Calculations on ordered Si0.5Ge0.375Sn0.125 in Cm with HSE06 (remark: without LO-TO splitting) yield an ω_max(Γ) of 508 1/cm.
Calculations on Sc2TiSnN in P4/mmm with PET-OMat-S (machine-learned potential) (remark: without LO-TO splitting) yield an ω_max(Γ) of 508 1/cm.
With r2SCAN, we obtain for Rh5Pt in P4/mmm (remark: without LO-TO splitting) an ω_max(Γ) of 235 1/cm.
With PET-MAD-S 1.6+D3(BJ) (machine-learned potential), we obtain for Cu2TeCl6 in R-3 (remark: without LO-TO splitting) an ω_max(Γ) of 275 1/cm.
Calculations on MgScZr in P3m1 with PET-MAD-S 1.6 (machine-learned potential) (remark: without LO-TO splitting) yield an ω_max(Γ) of 215 1/cm.
Calculations on VRu2Hg in Fm-3m (at 10 GPa) with r2SCAN (remark: without LO-TO splitting) yield an ω_max(Γ) of 219 1/cm.
Calculations on FeB2 in Pnma (at 5 GPa) with PBEsol (remark: without LO-TO splitting) yield an ω_max(Γ) of 958 1/cm.
Calculations on hexagonal close-packed Ti with HISS (remark: without LO-TO splitting) yield an ω_max(Γ) of 192 1/cm.
With PET-OMat-S (machine-learned potential), we obtain for Ni5SnSb in P4/mmm (remark: without LO-TO splitting) an ω_max(Γ) of 250 1/cm.
Calculations on Ga4Al2As5Sb in P3m1 with r2SCAN (remark: without LO-TO splitting) yield an ω_max(Γ) of 382 1/cm.
Experimentally, unstrained Ca2CuO3 (Immm) has a highest zone-centre phonon of 670 cm⁻¹ (powder, FTIR transmission). With CHGNet 0.3.0 (machine-learned potential), we obtain for Ca2CuO3 in Immm (+1% biaxial strain in the (100) plane) (remark: without LO-TO splitting) an ω_max(Γ) of 548 1/cm.
With HSE06, we obtain for Y3Ag2Ga in P4/mmm (remark: without LO-TO splitting) an ω_max(Γ) of 157 1/cm.
Calculations on Rh2CdHg3 in Cmmm (-3% uniaxial strain along [010]) with PBEsol (remark: without LO-TO splitting) yield an ω_max(Γ) of 169 1/cm.
With r2SCAN, we obtain for MgAgCl3 in P-31m (remark: without LO-TO splitting) an ω_max(Γ) of 297 1/cm.
With PET-MAD-S 1.6 (machine-learned potential), we obtain for Hf2Ti3NbN6 in P-3m1 (remark: without LO-TO splitting) an ω_max(Γ) of 561 1/cm.
With r2SCAN, we obtain for In5N2As3 in Imm2 (remark: without LO-TO splitting) an ω_max(Γ) of 535 1/cm.